First-principles data

r2SCAN predicts that rhombohedral Ba2BiTaO6 ((10-10) in-plane biaxial strain of +0.8%) (remark: doubtful: the cells may differ in a second way, such as a distortion that only some of them made, so their differences needn't come from the stated change) has a calculated smallest direct gap of 2.809 eV. Measurements on Ba2BiTaO6 (R-3) find a band gap of 3.2 eV (film, 40 nm, optical absorption).
PBEsol gives monoclinic CuZr [Cm, monoclinic] ([100] axis strained uniaxially by +2.4%) a lattice constant a of 6.583 Å, a lattice constant b of 8.116 Å, a lattice constant c of 5.234 Å, a density of 7.573 g/cm³, a mean distance to the nearest neighbour of 2.604 Å and a shortest distance from Zr to its first shell of neighbours of 2.660 Å. When unstrained CuZr (amorphous, metallic glass) is measured, the density is 7.33 g/cm³.
r2SCAN predicts that LiNaClBr [R3m] (+3% biaxial strain in the (0001) plane) has a calculated smallest direct gap of 5.271 eV.
HSE06@PBE predicts that GeSiO4 [P63] (-2% biaxial strain in the (0001) plane) has a calculated band gap of 6.16 eV.
optB88-vdW predicts that SiO2 [C2] (-3% uniaxial strain along [010]) has a volume of 16.9 Å³ per atom. Experimentally, unstrained SiO2 (P3221) has a volume of 12.55 Å³/atom (diffraction).
PET-OMAD-S (machine-learned potential) predicts that rhombohedral Mg4SnSeTe4 [R3m, rhombohedral] has an elastic constant C44 of 35.87 GPa.
PBE predicts that monoclinic Sc4InAlN6 [C2/m, monoclinic] ([001] axis strained uniaxially by -1%) (remark: doubtful) has a mean electronic relative permittivity of 9.245 and a long-wavelength refractive index (mean over directions) of 3.041.
PBE predicts that Cd4SSeTe2 [P3m1] (P3m1 order with 10% unlike pairs) has a formation energy of -0.51 eV per atom.
rSCAN predicts that trigonal W3RuN4 [P3m1, trigonal] has a calculated band gap of 0.00 eV.
PBEsol gives rhombohedral MgInAlO4 [R3m, rhombohedral] (pressure: 6 GPa) a volume of 10.8 Å³ per atom.
PBEsol predicts that A15 Nb3Sb (under biaxial strain of +1.6% in the (001) plane, other dimensions fixed) has a mean distance to the nearest neighbour of 2.714 Å, a shortest distance from Nb to its first shell of neighbours of 2.617 Å and a longest distance from Nb to its first shell of neighbours of 3.250 Å.
optB86b-vdW gives vacancy-ordered double perovskite Rb2WCl6 [Fm-3m, cubic] ((111) in-plane biaxial strain of -1%) a density of states within about 0.2 eV of the Fermi level of 1.142 states/eV per atom.